Calculated properties

DFT-PBEsol gives Ge2Sc2Te7 (C2/m) an atomic volume of 33 Å³ per atom.

DFT-HSE06 predicts that MgCN2 (R-3m) (-1.5% biaxial strain in the (11-20) plane) (remark: doubtful) has a CBM effective mass of 0.87 m_e.

mBEEF predicts that zirconium silicide (Zr2Si) (Pnma) (+2.4% equibiaxial strain in (001)) has a density of states within about 0.4 eV of the Fermi energy of 0.849 states/eV per atom.

DFT-r2SCAN predicts that Mo4Co2NiPt intermetallic (Pmm2) has an atomic volume of 13 Å³ per atom.

DFT-r2SCAN gives ReFe (Pmma) a density of states within about 0.2 eV of the Fermi energy of 0.935 states/eV per atom and a mean carrier speed at the Fermi energy of 3.877 10⁵ m/s.

SevenNet-l3i5+D3(BJ) (machine-learned potential) gives beryllium osmium silicide (BeOsSi) (I4mm) a bulk modulus K of 291 GPa.

DFT-HSE06 gives Sc2ZrIn intermetallic (P4/mmm) a calculated E_g of 0.0 eV.

DFT-r2SCAN predicts that zirconium zinc nitride (Zr3ZnN2) (P63/mmc) has a mass density of 6.837 g/cm3, a mean nearest-neighbour distance of 2.367 Å, an a-axis lattice constant of 3.293 Å, a cell length c of 18.99 Å and an average distance from the Zr site to the atoms in its nearest-neighbour shell of 2.285 Å.

MACE-MPA-0 (machine-learned potential) predicts that yttrium scandium aluminum nitride (YSc2AlN4) (C2/m) has an atomic volume of 12 Å³ per atom.

HSE06+D3 gives Br5C7N (Pc) a mass density of 2.809 g/cm3, a mean nearest-neighbour distance of 1.523 Å, an a-axis lattice constant of 4.185 Å, a cell length b of 8.312 Å, a cell length c of 17.37 Å and a β angle of the conventional unit cell of 103.2 °.

TASK gives tungsten gallium carbide (W3GaC2) (P63/mmc) ((0001) biaxial strain, ε_∥ = -2.4%, ε_⊥ = 0) a calculated E_g of 0.0 eV.

SCAN predicts that GePd4Si (P4/mmm) has a density of states within about 0.2 eV of the Fermi energy of 0.295 states/eV per atom.

mBEEF gives titanium manganese sulfide (Ti3MnS6) (R-3) a net magnetic moment μ of 0.3 μB per atom.

DFT (LDA) gives MgSc2Te4 (Ama2) an orientationally averaged effective hole mass (harmonic average) of 1.448 m_e.

PET-MAD-S 1.6 (machine-learned potential) gives magnesium hafnium bismuth oxide (Mg2HfBiO6) (R3) (+1.2% equibiaxial strain in (0001)) an atomic volume of 12 Å³ per atom.

DFT-r2SCAN gives Ag2GeHgO4 (Fmm2) an atomic volume of 15 Å³ per atom.

MACE-MPA-0 (machine-learned potential) predicts that LiNbPt2 intermetallic (P4/mmm) has a bulk modulus K of 130 GPa.

MACE-MPA-0 (machine-learned potential) gives cesium potassium silver antimonide (Cs3K2AgSb2) (R-3m) (remark: without LO-TO splitting) an ω_max(Γ) of 178 cm⁻¹.

DFT-r2SCAN predicts that MgNb2Pt4Zn intermetallic (R-3m) has an E_f of -0.6 eV atom⁻¹.

vdW-DF predicts that Y3PtCd2 intermetallic (P-3m1) has a density of states within about 0.2 eV of the Fermi energy of 0.627 states/eV per atom.

PET-MAD-S 1.6 (machine-learned potential) predicts that magnesium copper sulfide (MgCuS2) (P3m1) has a minimum optical phonon frequency ω_min at the Γ point (imaginary modes negative) of 77.54 cm⁻¹.

BEEF-vdW gives FeAuSb4 (P2/m) an atomic volume of 24 Å³ per atom.

DFT-PBEsol predicts that calcium tin telluride (CaSnTe2) (P4/mmm) has a c44 of 12.64 GPa, a Hill-averaged Poisson ratio of 0.264, a polycrystalline P-wave velocity of 3.734 km/s, a polycrystalline shear wave velocity of 2.114 km/s and an elastic-constant Debye temperature T_D of 221.8 K.

DFT-HSE06 predicts that GeIn4S10Si (P1) (remark: doubtful: it includes the strain energy of another functional's geometry) has an E_f of -0.5 eV atom⁻¹.

DFT-PBEsol gives BrMnS2Sb (C2/m) (-3% equibiaxial strain in (001)) a net magnetic moment μ of 1.0 μB per atom.

DFT-PBEsol gives FeCo2Ni intermetallic (P4/mmm) an E_f of 0.0 eV atom⁻¹.

ωB97X gives lanthanum gold antimonide (La3Au3Sb4) (I-43d) a calculated smallest direct gap of 4.465 eV. Measurements on it find a smallest direct gap of 0.7 eV (polycrystal, optical reflectivity).

HSE06+D3 predicts that C10H8As3O6Ta (C2) has a calculated E_g of 2.7 eV.

rev-vdW-DF2 gives HfS3SeTa (Cm) a density of states within about 0.2 eV of the Fermi energy of 0.348 states/eV per atom.

DD-RSH-CAM predicts that wolframite-type GaO4Ta (-1% equibiaxial strain in (010)) has a calculated smallest direct gap of 6.738 eV.

HISS predicts that Ba5Mg intermetallic (Cmmm) has an atomic volume of 58 Å³ per atom.

DFT-r2SCAN gives Y4AlS3 (I4/mmm) an E_f of -1.8 eV atom⁻¹.